Calculated properties

Crystal & Symmetry & System & Method & Volume [Å³ per atom] & experiment \\
\hline
Pb2ZrTiO6 & Pmm2 & +1.5% biaxial strain in the (010) plane & r2SCAN & 14.1 & - \\
HfZrSe₄ & P-4m2 & - & LDA & 22.8 & - \\
face-centered cubic Pd & - & - & LDA & 14.1 & volume 14.71 Å³/atom (diffraction) \\
Na₂Li₃F₅ & I4/mmm & biaxial ε∥ = -1.5%, (001) plane & PBE & 10.4 & - \\